{"formula": "KErO2 (potassium erbium oxide)", "sg": "R-3m, #166", "xc": "HSE06", "remark": "4f moments left out", "net magnetic moment μ [μB per atom]": 0.0}
{"formula": "TlSbO3", "sg": "P-31m, #162", "xc": "HSE06", "theoretical energy gap [eV]": 3.5}
{"formula": "Rb4Na2Pd3H6 (rubidium sodium palladium hydride)", "sg": "C2/m, #12", "xc": "r2SCAN", "mean atomic volume [Å³/atom]": 21}
{"formula": "BaReO3Cl3", "sg": "P21", "xc": "r2SCAN", "formation enthalpy [eV per atom]": -2.0}
{"formula": "Cs2PdRhO4 (cesium palladium rhodium oxide)", "sg": "Amm2, #38", "xc": "the learned potential PET-MAD, at its own relaxed structure and not DFT's", "volume V after geometry optimisation with a machine-learned force field [Å³/atom]": 24.04, "MLIP formation energy (MLIP-relaxed structures) [eV per atom]": -0.989, "ML-potential decomposition energy (negative if stable, all structures relaxed with the same potential) [meV atom⁻¹]": 169}
{"formula": "CrRh3 intermetallic", "sg": "P6_3/mmc, #194", "xc": "r2SCAN", "largest atomic magnetic moment [Bohr magnetons]": 2.55, "μ_0M [T]": 0.00, "absolute value of the spin polarization at E_F [%]": 0.0, "energy advantage of parallel spin alignment over the best alternative arrangement [meV per magnetic atom]": -29}
{"formula": "Rb2KMoF6 (rubidium potassium molybdenum fluoride)", "sg": "Fm-3m, #225", "xc": "PBE", "net magnetic moment μ [μB per atom]": 0.0}
{"formula": "PNH3Br3", "sg": "P-1, #2", "xc": "r2SCAN+D4", "ρ_calc [g/cm³]": 2.94}
{"formula": "Co2BeB2 (cobalt beryllium boride)", "sg": "P4/mbm, #127", "xc": "r2SCAN", "mean atomic volume [Å³/atom]": 8}
{"formula": "CeMgGa", "sg": "P-62m", "xc": "the Hubbard-I limit (on PBEsol, with multiplets scaled to measurement)", "Hubbard-I f-ion valence": 3, "energy to transfer an electron from the valence band to the f shell (Hubbard-I) [eV]": 3.7}
{"formula": "CuCoI3", "sg": "P63", "xc": "r2SCAN+U+rVV10", "net magnetic moment μ [μB per atom]": 0.0}
{"formula": "Rh2MnSi (rhodium manganese silicide)", "sg": "R-3m, #166", "xc": "r2SCAN", "formation enthalpy [eV per atom]": -0.7}
{"formula": "Sc2CuGa3 intermetallic", "sg": "I-42d, #122", "xc": "r2SCAN", "net magnetic moment μ [μB per atom]": 0.0}
{"formula": "Na3TlPb4 intermetallic", "sg": "I4_122, #98", "xc": "r2SCAN", "formation enthalpy [eV per atom]": -0.2}
{"formula": "KNaCo2O4 (potassium sodium cobalt oxide)", "sg": "I-4, #82", "xc": "r2SCAN+U", "formation enthalpy [eV per atom]": -1.4}
{"formula": "Na3Cd2IrO6 (sodium cadmium iridium oxide)", "sg": "C2/m, #12", "xc": "r2SCAN", "mean atomic volume [Å³/atom]": 12, "experiment": "volume = 12.34 Å³/atom (diffraction)"}